Measurements on unstrained Be2C (Fm-3m) find a volume of 6.77 Å³/atom (diffraction). When antifluorite Be₂C (biaxially strained by -1.5% in the (001) plane) is calculated with PET-OMat-S (machine-learned potential), the volume is 6.6 A^3/atom.